Relaxed structures from a DFT study of Ru on Sn's site in SnO2 (P42/mnm)

They can include metastable forms and reference structures, such as a clean host or a free molecule. Learned potentials proposed many of the starting structures, and made any amorphous part.

A periodic cell (O48RuSn23, net moment 2 μB), relaxed in DD-RSH-CAM with forces of up to 0.12 eV/Å left:
72
Lattice="9.5187 0 0 0 9.5187 0 0 0 9.6027" pbc="T T T"
Ru 0.001 0 0
Sn 4.76 0 -0.001
O 3.83 0.912 1.596
O 8.623 0.896 1.558
Sn 2.362 2.362 1.598
Sn 7.154 2.365 1.59
O 0.913 3.83 1.596
O 5.683 3.838 1.592
O 3.838 5.681 1.592
O 8.607 5.689 1.596
Sn 2.367 7.154 1.589
Sn 7.159 7.158 1.597
O 0.898 8.623 1.558
O 5.69 8.606 1.597
Sn 0.001 -0.001 3.185
Sn 4.76 0 3.196
O 1.461 1.462 3.204
O 6.231 1.453 3.195
O 3.298 3.297 3.193
O 8.068 3.288 3.194
Sn 0.001 4.76 3.197
Sn 4.76 4.759 3.192
O 1.453 6.231 3.194
O 6.223 6.222 3.193
O 3.289 8.066 3.195
O 8.059 8.057 3.204
O 3.85 0.925 4.799
O 8.604 0.916 4.8
Sn 2.386 2.385 4.8
Sn 7.143 2.376 4.8
O 0.926 3.85 4.8
O 5.681 3.84 4.8
O 3.84 5.679 4.8
O 8.594 5.669 4.8
Sn 2.377 7.142 4.801
Sn 7.135 7.134 4.801
O 0.917 8.604 4.799
O 5.67 8.594 4.799
Sn 0.001 -0.001 6.413
Sn 4.761 0 6.403
O 1.462 1.461 6.396
O 6.232 1.452 6.405
O 3.299 3.297 6.406
O 8.068 3.288 6.405
Sn 0.001 4.76 6.404
Sn 4.76 4.76 6.409
O 1.452 6.231 6.405
O 6.221 6.221 6.406
O 3.29 8.067 6.405
O 8.059 8.058 6.396
O 3.831 0.911 8.003
O 8.624 0.896 8.042
Sn 2.363 2.362 8.002
Sn 7.155 2.365 8.01
O 0.913 3.829 8.003
O 5.683 3.837 8.007
O 3.837 5.682 8.007
O 8.607 5.689 8.003
Sn 2.365 7.153 8.009
Sn 7.158 7.157 8.001
O 0.897 8.624 8.043
O 5.69 8.607 8.004
O 1.405 1.404 9.601
O 6.212 1.464 9.601
O 3.277 3.276 9.601
O 8.056 3.307 9.602
Sn 0.001 4.76 9.6
Sn 4.76 4.759 9.6
O 1.465 6.212 9.601
O 6.244 6.243 9.601
O 3.308 8.055 9.6
O 8.116 8.115 9.6

A periodic cell (O48RuSn23, charge -1, net moment 1 μB), relaxed in DD-RSH-CAM:
72
Lattice="9.5187 0 0 0 9.5187 0 0 0 9.6027" pbc="T T T"
O 3.844 0.918 1.599
O 8.604 0.922 1.615
Sn 2.362 2.361 1.586
Sn 7.169 2.358 1.593
O 0.92 3.844 1.6
O 5.69 3.839 1.596
O 3.838 5.688 1.596
O 8.608 5.682 1.599
Sn 2.359 7.168 1.593
Sn 7.167 7.166 1.586
O 0.925 8.604 1.615
O 5.684 8.609 1.6
Sn 0.005 0.004 3.176
Sn 4.764 0.004 3.198
O 1.473 1.474 3.209
O 6.217 1.468 3.202
O 3.304 3.302 3.189
O 8.061 3.309 3.202
Sn 0.005 4.763 3.198
Sn 4.764 4.763 3.191
O 1.468 6.218 3.202
O 6.224 6.225 3.188
O 3.311 8.059 3.202
O 8.055 8.053 3.209
O 3.85 0.926 4.798
O 8.606 0.92 4.798
Sn 2.392 2.391 4.798
Sn 7.149 2.378 4.798
O 5.684 3.845 4.799
O 0.928 3.851 4.799
O 3.844 5.682 4.798
O 8.6 5.676 4.798
Sn 2.379 7.148 4.798
Sn 7.136 7.136 4.798
O 0.923 8.606 4.798
O 5.678 8.6 4.799
Sn 0.005 0.004 6.421
Sn 4.764 0.004 6.399
O 1.473 1.474 6.388
O 6.218 1.468 6.395
O 3.304 3.302 6.408
O 8.061 3.308 6.395
Sn 0.005 4.763 6.399
Sn 4.764 4.763 6.406
O 1.467 6.218 6.395
O 6.224 6.225 6.409
O 3.311 8.059 6.395
O 8.056 8.053 6.388
O 3.844 0.918 7.997
O 8.604 0.922 7.982
Sn 2.362 2.361 8.011
Sn 7.169 2.358 8.004
O 0.92 3.844 7.998
O 5.69 3.839 8.001
O 3.838 5.688 8.001
O 8.608 5.682 7.997
Sn 2.359 7.168 8.004
Sn 7.167 7.166 8.011
O 0.924 8.605 7.982
O 5.685 8.609 7.997
Ru 0.005 0.004 9.6
Sn 4.764 0.004 9.6
O 1.454 1.455 9.6
O 6.211 1.47 9.6
O 3.301 3.299 9.6
O 8.058 3.315 9.6
Sn 0.005 4.764 9.6
Sn 4.764 4.763 9.6
O 1.47 6.212 9.6
O 6.228 6.229 9.6
O 3.317 8.056 9.6
O 8.075 8.072 9.6

A periodic cell (O48RuSn23, charge -2), relaxed in DD-RSH-CAM:
72
Lattice="9.5187 0 0 0 9.5187 0 0 0 9.6027" pbc="T T T"
O 3.848 0.917 1.605
Sn 2.364 2.363 1.581
Sn 7.169 2.35 1.598
O 5.689 3.832 1.605
O 0.921 3.85 1.606
O 3.831 5.687 1.604
O 8.6 5.669 1.605
Sn 2.352 7.168 1.599
Sn 7.157 7.157 1.581
O 5.673 8.602 1.605
O 8.575 0.939 1.67
O 0.944 8.578 1.67
Sn 0.001 0 3.17
Sn 4.76 0 3.2
O 1.476 1.478 3.212
O 6.195 1.476 3.214
O 3.303 3.3 3.192
O 8.046 3.322 3.213
Sn 0.001 4.76 3.2
Sn 4.76 4.76 3.192
O 1.474 6.197 3.214
O 6.218 6.218 3.192
O 3.325 8.044 3.214
O 8.044 8.041 3.212
O 3.841 0.918 4.8
O 8.602 0.916 4.8
Sn 2.387 2.386 4.8
Sn 7.147 2.373 4.8
O 0.92 3.841 4.8
O 5.678 3.842 4.8
O 3.842 5.676 4.8
O 8.601 5.678 4.8
Sn 2.374 7.146 4.8
Sn 7.133 7.133 4.8
O 0.918 8.602 4.8
O 5.68 8.601 4.8
Sn 0.001 0 6.43
Sn 4.76 0 6.4
O 1.478 1.476 6.388
O 6.196 1.474 6.386
O 3.302 3.3 6.408
O 8.046 3.323 6.386
Sn 0.001 4.759 6.4
Sn 4.76 4.76 6.408
O 1.475 6.195 6.386
O 6.218 6.218 6.408
O 3.325 8.044 6.386
O 8.043 8.042 6.387
O 8.579 0.944 7.929
O 0.941 8.575 7.929
O 3.848 0.918 7.995
Sn 2.363 2.362 8.019
Sn 7.169 2.351 8.001
O 5.69 3.832 7.995
O 0.921 3.85 7.994
O 3.831 5.687 7.995
O 8.6 5.669 7.994
Sn 2.352 7.168 8.001
Sn 7.157 7.156 8.019
O 5.672 8.601 7.995
Ru 0.001 0 9.6
Sn 4.76 0 9.601
O 1.498 1.506 9.602
O 6.198 1.473 9.601
O 3.323 3.32 9.601
O 8.048 3.32 9.601
Sn 0.001 4.759 9.601
Sn 4.761 4.76 9.6
O 1.473 6.199 9.601
O 6.198 6.2 9.601
O 3.322 8.046 9.601
O 8.022 8.013 9.601

A periodic cell (O48RuSn23, charge -4), relaxed in DD-RSH-CAM with forces of up to 0.18 eV/Å left:
72
Lattice="9.5187 0 0 0 9.5187 0 0 0 9.6027" pbc="T T T"
Sn 4.756 0.011 0
Ru 9.515 0.011 -0.001
O 1.489 1.511 0.001
O 6.194 1.48 -0.001
O 3.316 3.324 0
O 8.053 3.326 -0.001
Sn 4.756 4.771 0.001
Sn 9.516 4.77 0
O 1.459 6.215 0.001
O 6.198 6.218 0
O 8.023 8.028 0.001
O 3.318 8.062 0.001
O 3.838 0.93 1.61
Sn 2.357 2.372 1.586
Sn 7.165 2.361 1.599
O 5.69 3.841 1.599
O 0.922 3.858 1.604
O 3.822 5.7 1.605
O 8.591 5.683 1.61
Sn 2.348 7.179 1.601
Sn 7.155 7.169 1.588
O 5.675 8.611 1.604
O 8.567 0.945 1.671
O 0.944 8.593 1.669
Sn 4.757 0.011 3.203
Sn 9.516 0.011 3.175
O 1.46 1.482 3.214
O 6.191 1.481 3.212
O 3.301 3.31 3.193
O 8.052 3.328 3.211
Sn 4.757 4.77 3.193
Sn 9.516 4.77 3.203
O 1.461 6.211 3.213
O 6.211 6.23 3.194
O 3.321 8.06 3.213
O 8.053 8.058 3.215
O 3.83 0.932 4.804
O 8.591 0.93 4.804
Sn 2.381 2.396 4.801
Sn 7.142 2.385 4.801
O 0.924 3.851 4.799
O 5.681 3.851 4.799
O 3.831 5.689 4.805
O 8.588 5.689 4.804
Sn 7.13 7.144 4.801
Sn 2.372 7.155 4.803
O 0.922 8.611 4.8
O 5.682 8.608 4.799
Sn 4.756 0.011 6.4
Sn 9.515 0.012 6.429
O 1.46 1.482 6.389
O 6.191 1.481 6.39
O 3.301 3.31 6.41
O 8.051 3.329 6.391
Sn 4.756 4.771 6.41
Sn 9.515 4.77 6.4
O 1.46 6.212 6.392
O 6.211 6.231 6.41
O 3.321 8.06 6.391
O 8.053 8.058 6.388
O 8.567 0.947 7.934
O 0.945 8.594 7.932
O 3.838 0.93 7.999
Sn 2.357 2.371 8.018
Sn 7.164 2.361 8.003
O 5.69 3.841 7.999
O 0.921 3.858 7.993
O 3.822 5.7 8.004
O 8.591 5.683 8
Sn 2.348 7.18 8.004
Sn 7.155 7.169 8.016
O 5.675 8.611 7.994

A periodic cell (O48RuSn23, charge -2, net moment 2 μB), relaxed in DD-RSH-CAM:
72
Lattice="9.5187 0 0 0 9.5187 0 0 0 9.6027" pbc="T T T"
O 1.463 6.208 -0.001
O 3.837 0.916 1.602
O 8.601 0.916 1.611
Sn 2.357 2.356 1.588
Sn 7.165 2.355 1.592
O 0.918 3.837 1.599
O 5.689 3.832 1.595
O 3.832 5.687 1.598
O 8.602 5.682 1.601
Sn 2.356 7.164 1.594
Sn 7.163 7.162 1.588
O 0.92 8.601 1.61
O 5.684 8.603 1.599
Sn 0.002 -0.001 3.177
Sn 4.761 0 3.198
O 1.465 1.466 3.211
O 6.216 1.46 3.201
O 3.3 3.298 3.189
O 8.061 3.303 3.201
Sn 0.001 4.759 3.198
Sn 4.76 4.759 3.191
O 1.46 6.215 3.202
O 6.22 6.22 3.189
O 3.305 8.059 3.202
O 8.056 8.053 3.211
O 3.845 0.925 4.801
O 8.601 0.918 4.8
Sn 2.388 2.387 4.8
Sn 7.145 2.375 4.799
O 0.927 3.845 4.799
O 5.683 3.838 4.798
O 3.838 5.681 4.801
O 8.594 5.673 4.801
Sn 2.376 7.144 4.8
Sn 7.132 7.131 4.8
O 0.92 8.601 4.799
O 5.675 8.594 4.799
Sn 0.001 0.001 6.422
Sn 4.76 0 6.401
O 1.465 1.465 6.389
O 6.215 1.46 6.397
O 3.3 3.299 6.411
O 8.06 3.303 6.397
Sn 0.001 4.76 6.402
Sn 4.76 4.76 6.409
O 1.46 6.216 6.398
O 6.22 6.22 6.411
O 3.304 8.059 6.398
O 8.055 8.053 6.389
O 3.837 0.916 8.001
O 8.601 0.918 7.99
Sn 2.357 2.357 8.012
Sn 7.165 2.355 8.006
O 0.918 3.837 7.998
O 5.689 3.832 8.002
O 3.832 5.687 8.005
O 8.603 5.682 8.001
Sn 2.356 7.164 8.007
Sn 7.163 7.162 8.012
O 0.919 8.601 7.989
O 5.683 8.602 7.998
Ru 0.001 0 9.601
Sn 4.76 0 9.601
O 1.444 1.443 9.601
O 6.208 1.463 9.6
O 3.296 3.294 9.601
O 8.057 3.311 9.601
Sn 0.001 4.759 9.601
Sn 4.76 4.759 9.601
O 6.225 6.225 9.601
O 3.313 8.056 9.602
O 8.077 8.076 9.601

A periodic cell (O48RuSn23, charge +2), relaxed in DD-RSH-CAM with forces of up to 0.10 eV/Å left:
72
Lattice="9.5187 0 0 0 9.5187 0 0 0 9.6027" pbc="T T T"
O 8.644 0.875 1.503
O 0.876 8.643 1.506
O 3.81 0.908 1.589
Sn 2.403 2.402 1.649
Sn 7.13 2.389 1.587
O 0.909 3.809 1.589
O 5.669 3.85 1.585
O 3.851 5.669 1.585
O 8.612 5.71 1.589
Sn 2.389 7.13 1.586
Sn 7.119 7.118 1.648
O 5.71 8.611 1.589
Sn 0.001 0 3.2
Sn 4.76 0 3.201
O 6.237 1.449 3.182
O 1.456 1.456 3.185
O 3.305 3.304 3.216
O 8.071 3.283 3.182
Sn 0.001 4.76 3.201
Sn 4.761 4.76 3.208
O 1.451 6.236 3.181
O 6.217 6.216 3.216
O 3.283 8.069 3.181
O 8.063 8.063 3.186
O 3.84 0.922 4.8
O 8.602 0.918 4.8
Sn 2.379 2.378 4.8
Sn 7.143 2.377 4.8
O 0.923 3.839 4.8
O 5.684 3.836 4.8
O 3.837 5.684 4.8
O 8.598 5.68 4.8
Sn 2.377 7.142 4.8
Sn 7.142 7.141 4.8
O 0.919 8.601 4.8
O 5.68 8.597 4.8
Sn 0 0.001 6.4
Sn 4.76 0 6.399
O 6.237 1.45 6.418
O 1.457 1.456 6.414
O 3.304 3.304 6.383
O 8.07 3.283 6.418
Sn 0.001 4.759 6.399
Sn 4.761 4.76 6.391
O 1.451 6.236 6.418
O 6.217 6.216 6.384
O 3.283 8.069 6.418
O 8.064 8.063 6.414
O 3.811 0.908 8.01
Sn 2.403 2.401 7.95
Sn 7.13 2.389 8.013
O 0.909 3.808 8.011
O 5.669 3.851 8.015
O 3.851 5.669 8.014
O 8.612 5.709 8.01
Sn 2.39 7.13 8.014
Sn 7.119 7.118 7.951
O 5.711 8.611 8.011
O 8.644 0.875 8.096
O 0.875 8.643 8.094
Sn 4.76 0 9.601
O 1.271 1.27 9.601
O 6.208 1.469 9.601
O 3.231 3.23 9.601
O 8.05 3.311 9.601
Sn 0.001 4.76 9.601
Sn 4.76 4.76 9.601
O 1.47 6.207 9.601
O 6.289 6.288 9.601
O 3.312 8.05 9.601
O 8.248 8.247 9.601
Ru 0.003 9.517 9.601

A periodic cell (O48RuSn23, charge +2, net moment 2 μB), relaxed in DD-RSH-CAM with forces of up to 0.41 eV/Å left:
72
Lattice="9.5187 0 0 0 9.5187 0 0 0 9.6027" pbc="T T T"
O 8.615 0.85 1.479
O 0.852 8.615 1.479
O 3.802 0.923 1.583
Sn 7.118 2.389 1.588
O 0.924 3.802 1.584
O 5.667 3.848 1.594
O 3.849 5.666 1.593
O 8.606 5.683 1.595
Sn 2.39 7.118 1.589
Sn 7.128 7.127 1.625
O 5.684 8.605 1.595
Sn 2.462 2.462 1.678
Sn 0.01 0.008 3.198
O 6.235 1.446 3.183
O 1.463 1.463 3.174
O 3.326 3.325 3.248
O 8.079 3.264 3.178
Sn 4.784 4.784 3.214
Sn 9.517 4.755 3.2
O 1.447 6.234 3.184
O 6.234 6.233 3.212
O 3.265 8.079 3.179
O 8.079 8.079 3.182
Sn 4.755 9.516 3.199
O 3.833 0.918 4.8
O 8.614 0.925 4.8
Sn 2.369 2.369 4.8
Sn 7.138 2.376 4.8
O 0.919 3.832 4.8
O 5.71 3.856 4.8
O 3.857 5.709 4.8
O 8.6 5.677 4.8
Sn 2.377 7.137 4.8
Sn 7.163 7.162 4.8
O 0.926 8.614 4.8
O 5.678 8.599 4.8
Sn 0.01 0.009 6.402
O 6.235 1.447 6.417
O 1.464 1.462 6.426
O 3.326 3.325 6.352
O 8.079 3.264 6.422
Sn 4.784 4.784 6.386
Sn 9.517 4.754 6.4
O 1.447 6.234 6.416
O 6.234 6.233 6.388
O 3.265 8.079 6.421
O 8.079 8.078 6.418
Sn 4.756 9.516 6.4
Sn 2.462 2.461 7.921
O 3.803 0.923 8.016
Sn 7.118 2.389 8.012
O 0.924 3.801 8.017
O 5.667 3.848 8.006
O 3.849 5.666 8.006
O 8.606 5.683 8.005
Sn 2.39 7.117 8.01
Sn 7.128 7.127 7.975
O 5.684 8.605 8.005
O 8.616 0.851 8.12
O 0.851 8.614 8.121
O 1.359 1.358 9.601
O 6.204 1.466 9.601
O 3.269 3.268 9.601
O 8.066 3.287 9.601
Sn 4.781 4.779 9.601
Sn 9.516 4.76 9.601
O 1.468 6.204 9.601
O 6.252 6.251 9.601
O 3.287 8.064 9.601
O 8.099 8.098 9.601
Ru 9.431 9.43 9.601
Sn 4.761 9.514 9.601

A periodic cell (O48RuSn23, charge +1, net moment 1 μB), relaxed in DD-RSH-CAM with forces of up to 0.15 eV/Å left:
72
Lattice="9.5187 0 0 0 9.5187 0 0 0 9.6027" pbc="T T T"
Ru 0.001 0 -0.001
O 8.639 0.884 1.511
O 0.882 8.634 1.513
O 3.819 0.908 1.592
Sn 2.373 2.372 1.613
Sn 7.137 2.383 1.587
O 0.909 3.818 1.592
O 5.676 3.844 1.589
O 3.845 5.675 1.589
O 8.612 5.7 1.592
Sn 2.384 7.136 1.586
Sn 7.148 7.147 1.613
O 5.702 8.611 1.592
Sn 0.001 0 3.195
Sn 4.76 0 3.196
O 6.241 1.447 3.186
O 1.453 1.452 3.197
O 3.297 3.296 3.198
O 8.072 3.279 3.186
Sn 0.001 4.759 3.196
Sn 4.76 4.759 3.197
O 1.448 6.24 3.186
O 6.223 6.223 3.198
O 3.28 8.071 3.186
O 8.067 8.067 3.197
O 3.847 0.924 4.799
O 8.603 0.917 4.8
Sn 2.383 2.382 4.8
Sn 7.14 2.38 4.8
O 0.925 3.847 4.8
O 5.681 3.838 4.8
O 3.839 5.68 4.8
O 8.595 5.672 4.8
Sn 2.381 7.139 4.8
Sn 7.138 7.137 4.8
O 0.918 8.602 4.8
O 5.673 8.595 4.8
Sn 0.001 0 6.404
Sn 4.76 0 6.403
O 6.241 1.447 6.414
O 1.454 1.452 6.404
O 3.298 3.296 6.402
O 8.072 3.279 6.414
Sn 0.001 4.759 6.403
Sn 4.76 4.759 6.402
O 1.448 6.24 6.414
O 6.223 6.222 6.402
O 3.28 8.072 6.414
O 8.068 8.067 6.403
O 3.819 0.908 8.008
Sn 2.373 2.372 7.986
Sn 7.137 2.383 8.013
O 0.909 3.818 8.008
O 5.676 3.844 8.011
O 3.845 5.675 8.01
O 8.612 5.7 8.008
Sn 2.384 7.136 8.013
Sn 7.148 7.146 7.986
O 5.702 8.611 8.008
O 8.639 0.884 8.087
O 0.881 8.635 8.089
Sn 4.76 0 9.601
O 1.355 1.354 9.601
O 6.215 1.464 9.601
O 3.259 3.258 9.601
O 8.056 3.304 9.601
Sn 0.001 4.759 9.601
Sn 4.76 4.759 9.601
O 1.465 6.215 9.601
O 6.261 6.261 9.601
O 3.305 8.055 9.601
O 8.166 8.164 9.601
